## La5Si3 (I4/mcm), +1.2% shear strain between [100] and [001]
PBEsol results
mean distance to the nearest neighbour: 2.972 Å
shortest distance from La to its first shell of neighbours: 3.075 Å
longest distance from La to its first shell of neighbours: 3.553 Å

## alpha-quartz germanium dioxide
PBEsol results
volume: 13.6 Å³/atom
measured: volume = 13.54 Å³/atom (298 K, diffraction)

## La2Rh2Li (P4/mbm)
rSCAN results
density of states within about 0.2 eV of the Fermi level: 0.699 states/eV per atom

## iron monosilicide (FeSi) (P6/mmm)
PBE results
formation energy: -0.32 eV/atom
measured: FeSi (P213): formation enthalpy = -76.9 kJ/mol, or -0.399 eV/atom (298 K)